Calculated properties

compound; symmetry; case; theory; result; expt.
InCu2Ag; F-43m, #216; 2 GPa; PET-MAD-S 1.6 (machine-learned potential); V/N 15 Å^3/atom; -
ordered Cs0.75Rb0.25Cl0.25I0.75; R-3m, #166; -; HSE06@PBE; calculated min. direct gap 4.712 eV; -
shandite Sn2Ni3S2; -; -; DFT-PBEsol; "a-axis lattice constant 5.421 angstrom; lattice parameter c 13.01 angstrom; volumetric mass density 7.185 g/cm³; average distance from each atom to its closest neighbor 2.316 angstrom; d_min(S–first shell) 2.165 angstrom; distance from S to its farthest first-shell neighbor 2.165 angstrom"; a = 5.459, c = 13.169 Å (diffraction), density = 6.97 g/cm³ (rhombohedral, calculated from X-ray cell)
SnLi2N2; P-3m1, #164; ε_[0001] = +1.5%, uniaxial; DFT-PBEsol; "lowest zone-center optical phonon frequency (negative if imaginary) 252.0 cm⁻¹; average electronic part of the relative permittivity 6.287; polarization-averaged long-wavelength refractive index 2.507; optical anisotropy Δn (ne − no) -0.285"; -